DFT-PBEsol gives zincblende cadmium selenide (110) (F-43m) (8.6 Å thick film) an average nearest-neighbor distance of 2.590 angstrom, a slab thickness between the outermost nuclei of 6.904 angstrom and a minimum interatomic distance of 2.584 angstrom.
DFT-PBE gives LiBiTi2O6 (R3) a theoretical energy gap of 2.66 eV.
PBE0 gives titanium on the antimony site (site 2 of 4) in Sb$_{4}$S$_{5}$Se (P1) (sublattice concentration 1/12) (remark: doubtful: a missing or small moment may come from starting with too little spin, or none) a theoretical widest gap in the density of states around E$_{F}$ of 0.847 eV, a theoretical HOMO-LUMO gap of 0.000 eV, a total spin moment m$_{s}$ of the cell of 0.000 μB and a maximum spin magnetic moment on a single atom of 0.002 μB.
DFT-PBE gives W$_{2}$MoSi$_{6}$ (Fmmm) (remark: without LO-TO splitting) a highest-frequency Γ mode without LO–TO splitting of 432 cm-1.
r2SCAN+D4 predicts that β-strontium disilicide (110) (7.8 Å thick film) has a mean density of states in a window of roughly ±0.2 eV centred on E$_{F}$ of 0.463 states/eV per atom.
DFT (LDA) gives Co$_{2}$NiSi$_{6}$ (10-10) (P-3m1) (13.0 Å thick film) an average nearest-neighbor distance of 2.263 angstrom, a slab thickness between the outermost nuclei of 11.75 angstrom and a minimum interatomic distance of 2.234 angstrom.
AM05 predicts that the (10-10) surface of Zr2NbC2N (P-3m1) (5.6 Å film) (remark: doubtful: it includes the strain energy of another functional's geometry) has a surface energy γ of 3.61 J m⁻².
DFT-PBE predicts that SnSiO$_{4}$ (010) (Cmmm) (16.1 Å thick film) (remark: doubtful: it includes the strain energy of another functional's geometry) has a surface energy γ of 1.15 J m⁻².
DFT-PBE gives TiNbRu$_{4}$Al$_{2}$ (10-10) (R-3m) (6.3 Å thick film) a surface energy γ of 2.69 J m⁻².
PET-OMat-S+D3(BJ) (machine-learned potential) predicts that Mg$_{2}$CaCl$_{6}$ (C2/m) has a volume per atom of 23.9 Å^3/atom.
vdW-DF-C09 gives A-type yttrium oxide (P-3m1) a theoretical widest gap in the density of states around E$_{F}$ of 4.073 eV and a theoretical HOMO-LUMO gap of 4.073 eV. As measured, Y2O3 (bixbyite, Ia-3) has a band gap of 5.5 eV.
HSEsol predicts that a neutral aluminum vacancy in In$_{2}$GaAlSb$_{4}$ (P1) (32-atom supercell) (remark: doubtful) has a total spin moment m$_{s}$ of the cell of 0.000 μB and a maximum spin magnetic moment on a single atom of 0.000 μB.